Relaxed structures from a DFT study of Gd on Ta's site in SrBi2Ta2O9 (Cmc21)

They can include metastable forms and reference structures, such as a clean host or a free molecule. Learned potentials proposed many of the starting structures, and made any amorphous part.

A periodic cell (Bi16GdO72Sr8Ta15, charge -2), relaxed in r2SCAN with forces of up to 0.14 eV/Å left:
112
Lattice="0 0 -11.1166 0 11.1055 -5.5583 12.5713 -2.7764 0" pbc="T T T"
O 10.346 8.452 -15.572
O 1.7 8.427 -15.369
O 6.293 8.42 -15.114
O 12.523 3.923 -14.096
O 8.606 4.611 -14.054
O 3.945 7.34 -14.072
Ta 10.448 4.18 -13.994
Ta 2.103 6.95 -14.009
Sr 0.018 9.697 -13.934
Bi 5.069 3.993 -13.524
Bi 7.559 6.765 -13.537
Bi 5.027 9.515 -13.516
O 2.107 5.384 -12.858
O 10.379 2.664 -12.788
O 10.362 8.208 -12.767
O 1.725 2.656 -12.588
O 10.854 5.48 -12.584
O 1.669 8.13 -12.529
O 6.356 2.711 -12.342
O 6.284 5.47 -12.337
O 6.301 8.229 -12.324
O 8.628 0.967 -11.353
O 12.52 1.686 -11.383
O 3.972 3.821 -11.304
O 8.605 6.588 -11.325
O 12.531 7.184 -11.29
O 3.971 9.278 -11.268
Ta 10.487 1.384 -11.22
Ta 2.12 4.171 -11.247
Sr 12.541 4.166 -11.164
Ta 10.465 6.94 -11.217
Ta 2.125 9.686 -11.23
Sr 0.03 1.389 -11.146
Bi 7.615 4.378 -10.782
Bi 7.587 -1.214 -10.728
Bi 5.082 1.587 -10.656
Bi 5.048 7.109 -10.737
O 2.169 0.144 -10.244
O 2.108 5.715 -10.052
O 10.397 2.882 -9.994
O 10.441 8.441 -9.985
O 1.596 2.988 -9.879
O 10.864 0.09 -9.82
O 10.829 5.617 -9.816
O 1.639 8.393 -9.792
O 6.306 0.078 -9.563
O 6.446 2.918 -9.592
O 6.329 5.668 -9.571
O 6.308 8.426 -9.542
O 8.601 -0.966 -8.567
O 12.43 -1.712 -8.547
O 4.358 1.85 -8.515
O 12.52 3.881 -8.539
O 8.613 4.572 -8.525
Ta 2.093 6.951 -8.466
O 3.939 7.313 -8.539
Ta 10.492 -1.389 -8.424
Gd 2.244 1.409 -8.428
Sr 12.558 1.389 -8.376
Ta 10.46 4.173 -8.427
Sr 12.554 6.943 -8.412
Bi 7.583 1.164 -7.952
Bi 5.105 3.925 -8.014
Bi 7.575 6.769 -7.97
Bi 5.049 9.553 -7.966
O 2.127 -0.423 -7.273
O 10.385 2.644 -7.218
O 2.078 5.448 -7.222
O 10.442 8.2 -7.232
O 1.636 8.219 -7.061
O 10.851 -0.074 -7.023
O 10.861 5.461 -7.032
O 1.52 2.809 -6.907
O 6.278 -0.105 -6.763
O 6.303 8.221 -6.781
O 6.402 2.734 -6.723
O 6.309 5.491 -6.746
O 8.607 0.962 -5.76
O 3.953 3.788 -5.778
O 8.624 6.558 -5.782
O 12.544 7.191 -5.755
O 3.955 9.274 -5.818
O 12.482 1.713 -5.654
Ta 2.112 4.15 -5.672
Ta 10.471 6.949 -5.653
Ta 2.114 9.694 -5.709
Sr 12.558 -1.39 -5.6
Ta 10.465 1.398 -5.643
Sr 0.003 6.958 -5.61
Bi 7.558 -1.21 -5.182
Bi 5.084 1.575 -5.204
Bi 7.557 4.352 -5.213
Bi 5.058 7.105 -5.231
O 2.118 0.146 -4.511
O 2.081 5.707 -4.454
O 10.325 2.911 -4.428
O 10.852 5.638 -4.257
O 10.848 0.074 -4.248
O 1.705 2.885 -4.219
O 6.285 0.098 -4.002
O 6.322 2.882 -3.991
O 6.274 5.643 -3.987
O 12.569 -1.641 -2.983
O 8.622 -1.018 -2.979
O 3.966 1.745 -3.015
Ta 10.474 -1.375 -2.873
Ta 2.118 1.387 -2.904
Sr 0.01 4.175 -2.856
Bi 7.574 1.207 -2.385
O 2.125 -0.205 -1.792
O 10.88 -0.092 -1.476
O 6.302 -0.115 -1.231

A periodic cell (Bi16GdO72Sr8Ta15, charge -1, atomic moments summing to 0.9 μB), relaxed in r2SCAN with forces of up to 0.20 eV/Å left:
112
Lattice="0 0 -11.1166 0 11.1055 -5.5583 12.5713 -2.7764 0" pbc="T T T"
O 10.351 8.458 -15.586
O 1.695 8.428 -15.375
O 6.266 8.428 -15.091
O 12.513 3.914 -14.111
O 8.604 4.609 -14.075
O 3.94 7.337 -14.084
Ta 10.459 4.172 -13.995
Ta 2.093 6.947 -14.015
Sr 0.012 9.693 -13.938
Bi 5.066 4 -13.502
Bi 7.546 6.787 -13.514
Bi 5.003 9.514 -13.487
O 2.101 5.386 -12.862
O 10.368 2.651 -12.806
O 10.361 8.193 -12.783
O 1.731 2.659 -12.601
O 10.843 5.471 -12.584
O 1.658 8.131 -12.544
O 6.361 2.708 -12.323
O 6.288 5.471 -12.32
O 6.284 8.228 -12.306
O 8.621 0.963 -11.352
O 12.513 1.684 -11.391
O 3.972 3.809 -11.32
Ta 2.116 4.17 -11.251
O 8.598 6.597 -11.294
O 12.546 7.2 -11.317
Sr 0.026 1.394 -11.161
Ta 10.483 1.383 -11.221
Sr 12.54 4.163 -11.171
Ta 10.464 6.944 -11.22
O 3.961 9.239 -11.246
Ta 2.113 9.694 -11.24
Bi 7.631 4.385 -10.765
Bi 7.556 -1.22 -10.705
Bi 5.111 1.618 -10.709
Bi 5.002 7.115 -10.718
O 2.204 0.153 -10.255
O 2.115 5.714 -10.058
O 10.384 2.892 -10.012
O 10.454 8.449 -9.998
O 1.576 2.986 -9.894
O 10.85 0.09 -9.818
O 10.841 5.629 -9.823
O 1.629 8.393 -9.805
O 6.487 2.897 -9.572
O 6.276 0.091 -9.531
O 6.27 5.607 -9.515
O 6.305 8.393 -9.532
O 12.51 3.883 -8.56
O 12.436 -1.717 -8.545
O 8.59 -0.998 -8.549
O 4.306 2.055 -8.515
O 8.617 4.593 -8.547
Ta 2.073 6.962 -8.475
O 3.928 7.315 -8.537
Ta 10.49 -1.394 -8.429
Gd 2.202 1.413 -8.434
Sr 12.546 1.391 -8.385
Ta 10.463 4.177 -8.433
Sr 12.554 6.958 -8.419
Bi 5.249 3.929 -7.957
Bi 7.583 6.793 -7.967
Bi 7.635 1.121 -7.939
Bi 5.022 9.528 -7.943
O 2.205 -0.438 -7.298
O 10.386 2.642 -7.23
O 2.029 5.466 -7.231
O 10.456 8.193 -7.247
O 1.622 8.23 -7.074
O 10.846 -0.079 -7.029
O 10.865 5.46 -7.036
O 1.506 2.814 -6.914
O 6.316 5.465 -6.756
O 6.3 8.207 -6.763
O 6.271 -0.105 -6.748
O 6.461 2.696 -6.704
O 3.978 3.855 -5.92
O 8.613 0.937 -5.758
O 8.616 6.562 -5.807
O 12.549 7.198 -5.753
O 3.944 9.246 -5.827
Ta 2.117 4.161 -5.702
Ta 10.471 6.949 -5.659
Ta 2.101 9.698 -5.712
Sr 12.552 -1.373 -5.592
Ta 10.463 1.398 -5.647
O 12.485 1.701 -5.641
Sr 0.002 6.952 -5.621
Bi 7.553 -1.241 -5.178
Bi 5.116 1.544 -5.166
Bi 5.017 7.115 -5.184
Bi 7.61 4.343 -5.116
O 2.127 0.152 -4.523
O 10.305 2.925 -4.45
O 2.092 5.706 -4.465
O 10.845 5.643 -4.263
O 10.834 0.082 -4.243
O 1.774 2.895 -4.238
O 6.287 0.077 -3.995
O 6.337 2.879 -3.968
O 6.281 5.654 -3.98
O 8.611 -1.038 -2.966
O 0.009 1.16 -2.996
O 3.989 1.732 -2.994
Ta 10.471 -1.372 -2.875
Ta 2.135 1.388 -2.907
Sr 0.026 4.156 -2.867
Bi 7.587 1.18 -2.362
O 2.128 -0.203 -1.8
O 10.871 -0.096 -1.477
O 6.275 -0.107 -1.205

A periodic cell (Bi16GdO72Sr8Ta15), relaxed in r2SCAN with forces of up to 0.44 eV/Å left:
112
Lattice="0 0 -11.1166 0 11.1055 -5.5583 12.5713 -2.7764 0" pbc="T T T"
O 10.372 8.452 -15.559
O 1.675 8.43 -15.364
O 6.284 8.482 -15.098
O 12.508 3.93 -14.095
O 8.612 4.62 -14.128
O 3.949 7.335 -14.116
Ta 10.495 4.181 -13.982
Ta 2.091 6.96 -14.014
Sr 0.029 9.732 -13.93
Bi 5.048 4.053 -13.56
Bi 7.584 6.803 -13.509
Bi 5.014 9.548 -13.493
O 2.09 5.404 -12.863
O 10.403 2.658 -12.796
O 10.381 8.206 -12.77
O 1.701 2.656 -12.572
O 10.841 5.48 -12.577
O 1.67 8.147 -12.538
O 6.326 2.659 -12.431
O 6.316 5.456 -12.354
O 6.28 8.211 -12.326
O 8.642 0.966 -11.376
O 12.553 1.67 -11.354
O 3.975 3.843 -11.437
Ta 2.122 4.186 -11.251
O 8.606 6.572 -11.298
O 12.543 7.191 -11.271
O 3.97 9.267 -11.285
Ta 10.496 1.378 -11.216
Sr 12.555 4.164 -11.153
Ta 10.475 6.946 -11.196
Ta 2.107 9.701 -11.221
Sr 0.06 1.404 -11.107
Bi 5.176 1.581 -10.917
Bi 7.596 -1.199 -10.751
Bi 7.651 4.387 -10.802
Bi 4.994 7.168 -10.785
O 2.171 0.119 -10.169
O 10.415 2.887 -10.01
O 2.146 5.715 -10.046
O 10.425 8.449 -9.977
O 1.72 2.982 -9.85
O 10.88 0.092 -9.813
O 10.855 5.623 -9.813
O 1.669 8.393 -9.78
O 6.256 3.038 -9.706
O 6.341 0.169 -9.614
O 6.315 5.684 -9.578
O 6.288 8.414 -9.561
O 8.62 -0.906 -8.578
O 8.622 4.575 -8.599
O 12.48 -1.648 -8.507
O 12.54 3.871 -8.529
O 3.964 7.267 -8.521
Ta 10.538 -1.386 -8.417
Gd 2.381 1.44 -8.389
Sr 0.022 4.139 -8.36
Ta 10.468 4.157 -8.432
Ta 2.093 6.944 -8.444
Sr 12.556 6.927 -8.4
Bi 5.068 4.313 -8.287
Bi 7.651 1.049 -7.988
Bi 5.04 9.492 -7.979
O 4.544 1.754 -7.931
Bi 7.633 6.77 -7.94
O 5.676 2.363 -7.259
O 2.118 -0.382 -7.25
O 10.377 2.637 -7.23
O 2.111 5.438 -7.206
O 10.415 8.183 -7.233
O 10.826 -0.081 -7.009
O 10.851 5.452 -7.033
O 1.655 8.221 -7.048
O 1.579 2.798 -6.892
O 6.349 5.338 -6.879
O 6.356 -0.2 -6.799
O 6.325 8.203 -6.776
O 8.576 0.983 -5.772
O 8.62 6.517 -5.775
O 12.538 7.2 -5.757
O 3.961 9.258 -5.774
O 12.454 1.686 -5.659
Ta 2.117 9.699 -5.684
Sr 12.558 -1.367 -5.605
Ta 10.457 1.406 -5.637
O 3.957 3.781 -5.56
Ta 2.144 4.143 -5.638
Sr 12.569 4.164 -5.622
Ta 10.499 6.949 -5.649
Bi 7.548 -1.219 -5.184
Bi 5.014 7.17 -5.162
Bi 7.668 4.417 -5.084
Bi 4.896 1.582 -5.035
O 2.154 0.148 -4.49
O 10.314 2.926 -4.436
O 2.036 5.721 -4.449
O 10.862 5.644 -4.256
O 10.804 0.075 -4.228
O 1.661 2.878 -4.199
O 6.325 2.873 -4.077
O 6.258 0.061 -3.964
O 6.327 5.702 -4
O 0.001 1.113 -2.976
O 3.939 1.786 -2.992
Ta 10.456 -1.374 -2.856
O 8.6 -1.016 -2.893
Ta 2.05 1.391 -2.876
Sr 12.565 1.402 -2.853
Bi 7.608 1.163 -2.462
O 2.13 -0.188 -1.749
O 10.908 -0.106 -1.463
O 6.262 -0.064 -1.205

A periodic cell (Bi36GdO162Sr18Ta35), relaxed in r2SCAN:
252
Lattice="12.5713 8.3291 0 12.5713 -8.3291 0 0 0 -16.6749" pbc="T T T"
Bi 7.615 4.378 -16.356
Bi 7.499 -1.24 -16.325
Bi 17.541 -1.147 -16.33
Bi 5.127 1.647 -16.325
Bi 20.162 1.56 -16.274
Bi 17.605 4.303 -16.327
O 2.225 0.11 -15.783
O 10.416 -2.694 -15.552
O 14.701 -2.629 -15.605
O 22.96 0.099 -15.567
O 10.432 2.872 -15.554
O 14.698 2.881 -15.581
O 14.104 -5.359 -15.502
O 10.887 -5.481 -15.414
O 10.821 0.071 -15.405
O 14.241 0.089 -15.406
O 10.882 5.618 -15.405
O 14.285 5.62 -15.392
O 6.281 -2.702 -15.123
O 18.887 0.028 -15.113
O 6.261 0.069 -15.087
O 6.551 2.826 -15.106
O 18.847 2.834 -15.102
O 18.698 -2.873 -15.027
O 12.531 -1.61 -14.169
O 21.198 1.796 -14.154
O 4.167 2.482 -14.239
O 12.477 -7.266 -14.108
Ta 14.652 -1.358 -14.052
O 8.61 -1.053 -14.08
O 16.498 -1 -14.117
O 12.566 3.905 -14.112
O 16.525 4.541 -14.1
O 8.632 4.599 -14.142
Ta 10.526 -6.944 -14.011
Sr 12.547 -4.137 -13.987
Ta 10.487 -1.395 -14.028
Sr 12.552 1.392 -13.998
Gd 2.235 1.45 -14.034
Ta 10.471 4.174 -14.02
Ta 14.674 4.163 -14.016
Sr 12.614 6.92 -13.967
Bi 7.59 -4.41 -13.521
Bi 18.003 -4.402 -13.519
Bi 5.044 -1.65 -13.511
Bi 20.185 -1.518 -13.469
Bi 7.668 1.052 -13.525
Bi 17.625 1.185 -13.514
O 10.496 -2.871 -12.756
O 14.531 -2.801 -12.777
O 2.207 -0.338 -12.78
O 22.951 -0.099 -12.76
O 14.7 2.631 -12.809
O 10.427 2.682 -12.765
O 10.884 -5.608 -12.617
O 10.873 -0.064 -12.638
O 14.235 -0.054 -12.64
O 14.265 5.382 -12.566
O 10.881 5.484 -12.625
O 14.08 -5.505 -12.509
O 6.316 -2.919 -12.317
O 18.89 -2.891 -12.342
O 6.287 -0.13 -12.307
O 18.897 -0.121 -12.313
O 6.486 2.627 -12.279
O 18.874 2.636 -12.323
O 16.579 -4.362 -11.75
O 21.191 -1.771 -11.384
O 8.633 -4.571 -11.345
Ta 14.709 -4.166 -11.318
O 8.647 0.919 -11.327
O 16.519 0.971 -11.341
Ta 14.671 1.367 -11.257
O 12.558 1.637 -11.318
O 12.549 7.179 -11.316
Sr 12.583 -6.949 -11.187
Ta 10.488 -4.173 -11.226
O 12.559 -3.879 -11.158
O 3.982 -1.874 -11.238
Sr 12.585 -1.4 -11.22
Ta 10.484 1.363 -11.231
Sr 12.554 4.144 -11.197
Ta 10.5 6.928 -11.237
Ta 14.718 6.898 -11.243
Bi 7.578 -1.276 -10.73
Bi 17.566 -1.212 -10.687
Bi 5.14 1.485 -10.695
Bi 20.135 1.547 -10.729
Bi 17.609 4.32 -10.739
Bi 7.648 4.319 -10.6
O 10.373 -2.674 -9.984
O 14.748 -2.651 -10.014
O 2.131 0.074 -10.002
O 23.033 0.08 -9.973
O 10.404 2.863 -9.989
O 14.685 2.863 -10.008
O 14.261 0.065 -9.851
O 10.85 -5.501 -9.837
O 14.486 -5.444 -9.837
O 10.891 0.055 -9.839
O 10.842 5.604 -9.842
O 14.208 5.575 -9.814
O 6.302 0.055 -9.557
O 6.32 -2.723 -9.529
O 18.856 -2.686 -9.544
O 18.867 0.094 -9.538
O 18.866 2.842 -9.529
O 6.333 2.862 -9.531
O 12.619 -7.137 -8.584
O 12.575 -1.66 -8.555
O 16.527 -0.986 -8.572
Ta 10.479 -6.927 -8.457
Sr 12.623 -4.191 -8.465
Ta 10.476 -1.389 -8.463
Ta 14.672 -1.4 -8.487
O 8.623 -0.999 -8.54
Ta 2.16 1.387 -8.475
O 4.029 1.661 -8.535
O 21.203 1.742 -8.517
O 12.531 3.878 -8.534
Ta 14.677 4.18 -8.478
O 8.621 4.542 -8.539
O 16.522 4.523 -8.547
Sr 12.584 1.372 -8.43
Ta 10.502 4.158 -8.439
Sr 12.581 6.968 -8.44
Bi 7.547 -4.338 -7.972
Bi 5.028 -1.577 -7.951
Bi 17.607 1.234 -7.967
Bi 17.619 -4.349 -7.91
Bi 20.111 -1.538 -7.94
Bi 7.59 1.187 -7.903
O 10.465 -2.877 -7.208
O 14.703 -2.889 -7.236
O 2.113 -0.13 -7.247
O 23.09 -0.093 -7.208
O 10.417 2.669 -7.205
O 14.662 2.657 -7.231
O 10.898 -5.621 -7.067
O 14.327 -5.643 -7.064
O 10.881 -0.073 -7.069
O 14.264 -0.082 -7.067
O 10.878 5.485 -7.063
O 14.257 5.461 -7.062
O 6.307 -2.884 -6.767
O 18.843 -2.865 -6.765
O 6.271 -0.112 -6.77
O 18.867 -0.084 -6.767
O 18.847 2.69 -6.763
O 6.329 2.68 -6.74
O 8.637 -4.567 -5.778
O 16.544 -4.524 -5.779
O 12.591 -3.933 -5.774
O 3.953 -1.792 -5.805
O 21.201 -1.746 -5.797
O 8.621 0.975 -5.796
O 16.518 1.004 -5.77
O 12.548 1.635 -5.766
Sr 12.597 -6.953 -5.661
Ta 10.483 -4.188 -5.69
Ta 14.68 -4.181 -5.685
Sr 12.568 -1.411 -5.663
Ta 10.482 1.364 -5.675
Ta 14.67 1.367 -5.707
Sr 12.58 4.151 -5.65
Ta 10.482 6.929 -5.681
Ta 14.674 6.928 -5.693
O 12.585 7.175 -5.75
Bi 7.54 -1.246 -5.183
Bi 17.589 -1.209 -5.185
Bi 5.033 1.555 -5.169
Bi 20.13 1.565 -5.19
Bi 7.55 4.333 -5.161
Bi 17.611 4.318 -5.189
O 14.682 -2.662 -4.466
O 2.151 0.128 -4.502
O 14.677 2.87 -4.459
O 10.454 -2.691 -4.439
O 23.03 0.087 -4.435
O 10.42 2.856 -4.43
O 10.89 -5.498 -4.294
O 14.29 -5.485 -4.294
O 10.867 0.054 -4.291
O 14.237 0.07 -4.299
O 10.868 5.607 -4.295
O 14.284 5.621 -4.285
O 6.301 -2.704 -3.996
O 18.849 -2.667 -3.989
O 6.272 0.085 -4.007
O 18.87 0.098 -3.993
O 18.847 2.847 -3.989
O 6.313 2.864 -3.984
O 12.586 -7.206 -3.007
O 12.545 -1.636 -2.981
O 8.611 -0.981 -3.02
O 16.511 -0.992 -3.024
O 3.962 1.777 -2.991
O 21.21 1.768 -3.013
O 12.554 3.895 -3.01
O 16.52 4.536 -2.991
O 8.616 4.553 -3.002
Ta 10.491 -6.935 -2.906
Sr 12.579 -4.161 -2.891
Ta 10.463 -1.392 -2.906
Ta 14.664 -1.366 -2.924
Ta 2.112 1.378 -2.91
Sr 12.559 1.387 -2.883
Ta 10.468 4.173 -2.905
Ta 14.669 4.164 -2.92
Sr 12.566 6.935 -2.878
Bi 7.574 -4.356 -2.386
Bi 17.601 -4.318 -2.408
Bi 5.01 -1.592 -2.407
Bi 20.099 -1.533 -2.412
Bi 7.551 1.185 -2.437
Bi 17.615 1.241 -2.441
O 2.134 -0.192 -1.781
O 10.363 -2.876 -1.673
O 14.676 -2.874 -1.718
O 23.03 -0.105 -1.661
O 14.701 2.65 -1.683
O 10.442 2.683 -1.652
O 10.892 -5.629 -1.517
O 14.263 -5.636 -1.533
O 10.853 -0.065 -1.513
O 14.259 -0.071 -1.516
O 14.211 5.431 -1.53
O 10.859 5.481 -1.51
O 6.322 -2.869 -1.206
O 18.845 -2.841 -1.196
O 6.252 -0.081 -1.217
O 18.841 -0.088 -1.236
O 6.342 2.727 -1.213
O 18.844 2.687 -1.214
O 16.515 -4.555 -0.293
O 12.524 -3.84 -0.304
O 3.95 -1.88 -0.3
O 8.631 -4.599 -0.245
Ta 14.667 -4.162 -0.155
O 21.186 -1.775 -0.199
O 16.508 0.937 -0.193
O 8.602 1.006 -0.241
O 12.565 1.627 -0.208
Ta 14.682 6.9 -0.158
O 12.566 7.176 -0.205
Sr 12.593 -6.962 -0.086
Ta 10.496 -4.181 -0.133
Sr 12.558 -1.37 -0.115
Ta 10.443 1.374 -0.133
Ta 14.656 1.384 -0.138
Sr 12.558 4.154 -0.092
Ta 10.478 6.937 -0.117

A periodic cell (Bi36GdO162Sr18Ta35), relaxed in r2SCAN with forces of up to 0.10 eV/Å left:
252
Lattice="12.5713 8.3291 0 12.5713 -8.3291 0 0 0 -16.6749" pbc="T T T"
Bi 5.181 1.573 -16.493
Bi 7.548 -1.243 -16.367
Bi 17.613 -1.113 -16.389
Bi 7.65 4.401 -16.391
Bi 17.626 4.337 -16.292
Bi 20.184 1.599 -16.25
O 2.179 0.074 -15.688
O 14.7 -2.634 -15.567
O 10.422 -2.675 -15.537
O 22.987 0.093 -15.537
O 10.47 2.856 -15.532
O 14.715 2.87 -15.548
O 10.89 -5.474 -15.381
O 14.297 -5.371 -15.42
O 10.9 0.062 -15.396
O 14.286 0.073 -15.369
O 10.907 5.618 -15.398
O 14.291 5.608 -15.382
O 6.279 3.019 -15.265
O 18.907 -2.634 -15.165
O 6.333 0.146 -15.191
O 6.299 -2.637 -15.116
O 18.882 0.116 -15.123
O 18.861 2.879 -15.086
O 8.656 4.579 -14.178
O 12.495 -7.212 -14.057
O 12.548 -1.656 -14.075
O 16.551 -1.075 -14.091
O 8.643 -0.92 -14.137
O 21.206 1.812 -14.145
O 12.587 3.903 -14.097
O 16.533 4.546 -14.088
Ta 10.535 -6.944 -13.986
Ta 10.51 -1.395 -14.011
Ta 14.699 -1.388 -14.003
Gd 2.387 1.425 -13.952
Sr 12.583 1.388 -13.975
Ta 10.495 4.177 -14.017
Ta 14.678 4.165 -13.996
Sr 12.632 6.952 -13.96
Sr 12.603 -4.192 -13.943
Bi 17.658 -4.02 -13.888
Bi 7.604 1.037 -13.584
Bi 7.61 -4.404 -13.477
Bi 5.033 -1.643 -13.481
Bi 20.2 -1.564 -13.488
Bi 17.639 1.177 -13.52
O 4.532 1.772 -13.485
O 5.683 2.372 -12.802
O 14.711 2.627 -12.783
O 10.376 -2.863 -12.748
O 14.695 -2.859 -12.732
O 2.089 -0.333 -12.734
O 22.946 -0.101 -12.731
O 10.457 2.696 -12.747
O 10.848 -5.611 -12.592
O 10.87 -0.061 -12.618
O 14.269 -0.08 -12.605
O 10.885 5.491 -12.62
O 14.164 -5.518 -12.468
O 18.918 -3.006 -12.457
O 14.267 5.38 -12.543
O 6.365 -0.225 -12.367
O 6.291 -2.946 -12.295
O 18.885 -0.155 -12.321
O 18.875 2.613 -12.319
O 8.601 -4.61 -11.317
O 21.194 -1.856 -11.326
O 8.604 0.991 -11.348
O 16.52 0.958 -11.281
O 12.563 1.616 -11.299
O 12.527 7.168 -11.261
Sr 12.572 -6.948 -11.201
Ta 10.476 -4.164 -11.206
Ta 14.709 -4.194 -11.198
O 12.466 -3.858 -11.231
O 3.972 -1.856 -11.248
Sr 12.571 -1.381 -11.182
Ta 10.453 1.368 -11.231
Ta 14.671 1.37 -11.229
Sr 12.551 4.132 -11.185
Ta 10.503 6.925 -11.214
Ta 14.701 6.895 -11.206
O 16.516 -4.56 -11.097
Bi 7.533 -1.243 -10.716
Bi 17.565 -1.189 -10.707
Bi 20.142 1.559 -10.725
Bi 17.593 4.303 -10.732
Bi 4.883 1.568 -10.592
Bi 7.641 4.394 -10.641
O 14.601 -2.638 -9.969
O 2.132 0.082 -9.974
O 22.986 0.078 -9.955
O 10.426 2.856 -9.975
O 14.678 2.872 -9.989
O 10.338 -2.681 -9.943
O 10.843 -5.505 -9.811
O 14.216 -5.467 -9.769
O 10.83 0.054 -9.83
O 14.25 0.078 -9.815
O 10.856 5.595 -9.825
O 14.2 5.575 -9.79
O 18.874 -2.663 -9.56
O 6.302 2.846 -9.61
O 6.291 -2.724 -9.525
O 6.24 0.049 -9.519
O 18.855 0.091 -9.529
O 18.86 2.846 -9.525
O 16.51 -1.015 -8.573
O 3.923 1.768 -8.561
O 8.611 4.549 -8.602
O 12.573 -7.215 -8.53
O 12.528 -1.614 -8.507
Ta 14.655 -1.383 -8.457
O 8.589 -0.984 -8.462
O 21.175 1.752 -8.492
O 12.519 3.882 -8.502
Ta 14.674 4.175 -8.453
O 16.517 4.517 -8.521
Ta 14.607 -6.933 -8.435
Sr 12.551 -4.134 -8.416
Ta 10.444 -1.376 -8.434
Sr 12.553 1.37 -8.414
Ta 23.02 1.401 -8.437
Ta 10.492 4.156 -8.43
Sr 12.555 6.932 -8.404
Bi 7.541 -4.329 -7.965
Bi 17.612 -4.312 -7.967
Bi 5.029 -1.565 -7.966
Bi 7.547 1.189 -7.963
Bi 17.604 1.245 -7.963
Bi 20.113 -1.51 -7.945
O 10.442 -2.871 -7.18
O 14.668 -2.882 -7.214
O 2.109 -0.121 -7.213
O 23.032 -0.095 -7.187
O 10.391 2.676 -7.187
O 14.655 2.658 -7.215
O 10.883 -5.624 -7.043
O 14.259 -5.644 -7.021
O 10.853 -0.056 -7.04
O 14.254 -0.073 -7.042
O 10.838 5.481 -7.044
O 14.255 5.465 -7.043
O 6.308 -2.86 -6.762
O 18.851 -2.853 -6.787
O 6.251 -0.092 -6.758
O 18.868 -0.069 -6.769
O 6.298 2.691 -6.799
O 18.837 2.703 -6.759
O 8.624 -4.562 -5.759
O 16.524 -4.528 -5.801
O 3.945 -1.787 -5.767
O 21.183 -1.744 -5.762
O 8.596 0.995 -5.764
O 16.512 1.008 -5.767
Ta 10.472 -4.18 -5.66
Ta 14.67 -4.172 -5.667
O 12.569 -3.916 -5.741
Ta 10.449 1.371 -5.658
Ta 14.661 1.377 -5.685
O 12.545 1.639 -5.743
Ta 10.47 6.937 -5.657
Ta 14.673 6.926 -5.671
O 12.562 7.176 -5.747
Sr 12.568 -6.954 -5.614
Sr 12.556 -1.392 -5.643
Sr 12.566 4.153 -5.635
Bi 7.534 -1.226 -5.211
Bi 17.591 -1.19 -5.181
Bi 5.038 1.575 -5.205
Bi 20.134 1.582 -5.187
Bi 17.602 4.338 -5.189
Bi 7.561 4.356 -5.202
O 2.122 0.119 -4.464
O 10.433 -2.686 -4.414
O 14.69 -2.661 -4.445
O 23.028 0.095 -4.409
O 10.423 2.867 -4.413
O 14.691 2.879 -4.44
O 10.882 -5.486 -4.263
O 14.286 -5.471 -4.264
O 10.847 0.064 -4.266
O 14.248 0.077 -4.277
O 10.87 5.615 -4.272
O 14.267 5.624 -4.269
O 6.303 -2.692 -4.002
O 18.859 -2.666 -4.011
O 6.28 0.1 -4.008
O 18.875 0.109 -3.997
O 6.32 2.882 -4.031
O 18.847 2.862 -3.981
O 12.581 -7.187 -2.978
O 12.553 -1.627 -2.985
O 8.612 -0.991 -2.965
O 16.523 -1.001 -3.015
O 3.962 1.776 -2.993
O 21.21 1.786 -2.994
O 12.568 3.895 -2.999
O 8.625 4.559 -2.999
O 16.519 4.572 -2.985
Ta 10.49 -6.926 -2.873
Sr 12.584 -4.155 -2.857
Ta 10.471 -1.387 -2.885
Ta 14.673 -1.359 -2.91
Ta 2.116 1.389 -2.893
Sr 12.565 1.388 -2.869
Ta 10.476 4.176 -2.888
Ta 14.665 4.168 -2.898
Sr 12.573 6.949 -2.86
Bi 17.619 -4.292 -2.46
Bi 7.592 1.182 -2.503
Bi 7.577 -4.344 -2.394
Bi 5.003 -1.605 -2.424
Bi 20.144 -1.539 -2.446
Bi 17.634 1.265 -2.434
O 14.659 -2.858 -1.689
O 2.139 -0.158 -1.728
O 14.713 2.666 -1.656
O 10.433 -2.875 -1.644
O 23.026 -0.103 -1.648
O 10.472 2.685 -1.633
O 10.897 -5.63 -1.477
O 14.288 -5.63 -1.492
O 10.884 -0.069 -1.493
O 14.275 -0.07 -1.495
O 14.219 5.447 -1.512
O 10.883 5.48 -1.496
O 18.882 -2.864 -1.256
O 18.886 -0.084 -1.253
O 6.335 2.679 -1.308
O 6.33 -2.842 -1.211
O 6.267 -0.043 -1.224
O 18.852 2.709 -1.21
O 16.553 -4.479 -0.29
O 3.958 -1.835 -0.29
O 8.639 -4.555 -0.227
O 12.561 -3.887 -0.22
O 21.211 -1.779 -0.236
O 8.635 1.004 -0.234
O 16.532 0.978 -0.21
O 12.599 1.626 -0.195
O 12.569 7.193 -0.201
Ta 10.503 -4.181 -0.103
Ta 14.699 -4.154 -0.136
Sr 12.591 -1.389 -0.088
Ta 10.473 1.366 -0.116
Ta 14.673 1.378 -0.111
Sr 12.576 4.146 -0.081
Ta 10.5 6.943 -0.107
Ta 14.685 6.909 -0.132
Sr 12.642 -6.941 -0.017
